Computed values

When CuBiS2 (Pnma) at ambient pressure is measured, the thermal conductivity is 0.5 W/(m K) (300 K). According to PBEsol, CuBiS2 (Pnma) (pressurized to 3 GPa) has a lowest optical phonon at the zone centre (negative if imaginary) of 23.32 cm⁻¹, a mean lattice thermal conductivity at 300 K of 3.083 W/(m K) and a mean lattice thermal conductivity at 300 K with a single isotope of each element of 3.091 W/(m K).
According to HSE06, CuGePO (R3m) has a lowest optical phonon at the zone centre (negative if imaginary) of 24.94 cm⁻¹.
According to HSE06+D3(BJ), ScSb2Se2S2Br (C2/m) (+2% strain applied along the [010] axis) has a lowest optical phonon at the zone centre (negative if imaginary) of 50.46 cm⁻¹.
According to PBEsol, Ba3SrCd2S6 (Cm) has a lowest optical phonon at the zone centre (negative if imaginary) of 50.24 cm⁻¹, a mean electronic relative permittivity of 5.926 and a long-wavelength refractive index (mean over directions) of 2.434.